Q: What does PBE+SOC give for orthorhombic InBN2 in Pmn21?
A: The calculated electronic band gap is 1.1 eV.

Task: estimate the HSE06 result for tetragonal Ca2TiSnO6 in P4/mmm.
Answer: calculated electronic band gap 3.4 eV

Q: What does HSE06@PBE give for orthorhombic Mg2ZnO3 in Pmmm (under 4.5 GPa pressure)?
A: The calculated electronic band gap is 4.5 eV.

Q: What does PBEsol give for monoclinic GeSi7 in Cm (with the lattice vectors of SnSi7)?
A: The calculated electronic band gap is 0.4 eV.

Task: estimate the r²SCAN+rVV10 result for trigonal PtSeTe in P-3m1 (P-3m1-ordered, unlike-pair fraction 50%).
Answer: calculated electronic band gap 0.0 eV

Task: estimate the PBEsol result for a sheet of Pt2SSe3 (+2% in-plane biaxial strain).
Answer: calculated electronic band gap 1.3 eV

Q: What does HSE06@PBE give for a sheet of SnGeSeTe (uniaxial strain ε_xx = +3%, x ∥ shortest lattice vector)?
A: The calculated electronic band gap is 1.1 eV.

Task: estimate the rVV10 result for inverse perovskite LiSrH3 in Pm-3m.
Answer: calculated electronic band gap 2.0 eV

Task: estimate the HSE06+D3(BJ) result for trigonal CsAu3O2 in P-3m1.
Answer: calculated electronic band gap 3.0 eV

In the lab, Ba0.5Sr0.5TiO3 (alloy, Pm-3m) shows an optical gap of 3.05 eV (film, spin-coated at 5500 rpm on Si(100), annealed 850 C, reflectance Tauc plot).
Task: estimate the PBEsol result for cubic BST50 in Fm-3m (+1.5% biaxial strain parallel to (001), zero out-of-plane strain).
Answer: calculated electronic band gap 1.7 eV

As measured, unstrained LiZnP (half-Heusler, F-43m) has a band gap of 2.04 eV.
Task: estimate the PBEsol result for LiZnP in F-43m (+2.25% uniaxial strain along [110]).
Answer: calculated electronic band gap 1.0 eV

In the lab, GaTe0.5Se0.5 (alloy, monoclinic, C2/m) shows a band gap of 1.8 eV (nanostructure, photoluminescence).
Task: estimate the HSE06@PBE result for hexagonal Ga2TeSe in P-6m2 (under 2 GPa pressure).
Answer: calculated electronic band gap 0.7 eV

Experimentally, unstrained ZnSe (wurtzite, P63mc) has a band gap of 2.8 eV (0 K, direct).
Q: What does HSE06@PBE give for wurtzite zinc selenide in P63mc (biaxially strained by +1% in the (0001) plane)?
A: The calculated electronic band gap is 2.1 eV.

Task: estimate the HSE06 result for CaC2-II in C2/c.
Answer: calculated electronic band gap 3.2 eV

Q: What does B3LYP give for orthorhombic CuSe2NbO7 in Cmcm?
A: The calculated electronic band gap is 1.7 eV.

Experimentally, BaCuSeF (P4/nmm) has a band gap of 3.0 eV (optical measurement).
Task: estimate the PBE0 result for tetragonal BaCuSeF in P4/nmm.
Answer: calculated electronic band gap 3.2 eV

Measurements on unstrained AlN (2H, P63mc) find a band gap of 6.2 eV (direct).
Task: estimate the GW (G0W0@PBE) result for wurtzite AlN in P63mc (-3% biaxial strain in the (11-20) plane).
Answer: calculated electronic band gap 6.0 eV

Task: estimate the LDA result for tetragonal Bi2Zn in I4/mmm.
Answer: calculated electronic band gap 0.0 eV

Task: estimate the HSE06@PBE result for trigonal SnSiO4 in P-3m1.
Answer: calculated electronic band gap 3.7 eV

Task: estimate the HSE06 result for hexagonal Sc2GaAlO6 in P-6m2 (uniaxial strain ∥ [0001]: +1.6%).
Answer: calculated electronic band gap 4.9 eV

Task: estimate the HSE06 result for monoclinic HgZn3Se2Te2 in Pm.
Answer: calculated electronic band gap 1.1 eV

Q: What does HSE06 give for rhombohedral Ga4AlP5 in R3m?
A: The calculated electronic band gap is 2.3 eV.

Q: What does LDA give for trigonal TiSnS3Te in P3m1 (biaxially strained by -0.5% in the (0001) plane)?
A: The calculated electronic band gap is 0.0 eV.

Q: What does LDA (VWN) give for KPb2PBr2 in P-6m2 (at 2 GPa) (remark: doubtful: the gap is so narrow that the bands may be crossed or inverted)?
A: The calculated electronic band gap is 0.0 eV.

Experiment gives ZrSe3 (P21/m) an optical gap of 1.25 eV (ZrSe3 type).
Q: What does HSE06 give for monoclinic zirconium triselenide in P21/m?
A: The calculated electronic band gap is 1.1 eV.

Task: estimate the PBE0@PBE result for monoclinic Mo4SSe7 in Pm (uniaxial strain ∥ [100]: +1%).
Answer: calculated electronic band gap 2.0 eV

In the lab, Si0.5Ge0.5 (alloy, amorphous) shows an optical gap of 1.43 eV (film, hydrogenated a-Si,Ge:H, about 50 at.% Ge, magnetron sputtered, Tauc plot).
Q: What does GW (G0W0@PBE) give for zinc-blende SiGe?
A: The calculated electronic band gap is 1.0 eV.

Task: estimate the r2SCAN result for monoclinic SnZnO2 in C2/m.
Answer: calculated electronic band gap 0.9 eV

Task: estimate the HSE06 result for monoclinic Ti3SiO8 in C2/m.
Answer: calculated electronic band gap 2.9 eV

Task: estimate the r2SCAN result for NiAu7 in Fm-3m.
Answer: calculated electronic band gap 0.0 eV

Q: What does PW91 give for cubic germanium nitride in I-43d (biaxially strained by -0.75% in the (111) plane)?
A: The calculated electronic band gap is 2.0 eV.

Q: What does LDA give for GaAlSb2 in P3m1 (remark: doubtful: the gap is so narrow that the bands may be crossed or inverted)?
A: The calculated electronic band gap is 0.1 eV.